## Ir2RuCuAl8 (Cmmm)
SevenNet-0 (machine-learned potential) results
atomic volume: 17.0 Å³ per atom

## h-BN (P63/mmc), -0.75% biaxial strain in the (0001) plane
r2SCAN+rVV10 results
atomic volume: 8.7 Å³ per atom
expt.: unstrained BN (P63/mmc): volume 9.04 Å³/atom (diffraction)

## Ag2Cu3NiSn2 (Pm, No. 6)
DFT-PBE results
atomic volume: 15.9 Å³ per atom

## Cu2Zn (I4/mmm, No. 139), +1% biaxial strain in the (001) plane
PET-MAD-S 1.6 (machine-learned potential) results
atomic volume: 12.2 Å³ per atom

## GdBi2O4I (P4/mmm)
DFT-PBEsol results
atomic volume: 18.2 Å³ per atom
expt.: volume 18.45 Å³/atom (diffraction)

## 8H-CSi (P63mc, No. 186), started as P63mc
DFT-PBEsol results
atomic volume: 10.4 Å³ per atom
expt.: volume 10.34 Å³/atom (8-layer polytype, diffraction)

## WC-type NNb, -1.6% biaxial strain in the (0001) plane
DFT-PBE results
atomic volume: 10.6 Å³ per atom
expt.: unstrained NNb (P-6m2): volume 10.44 Å³/atom (diffraction)

## zinc-blende CuO
DFT-PBEsol results
atomic volume: 11.1 Å³ per atom
expt.: CuO (C2/c): volume 10.13 Å³/atom (diffraction)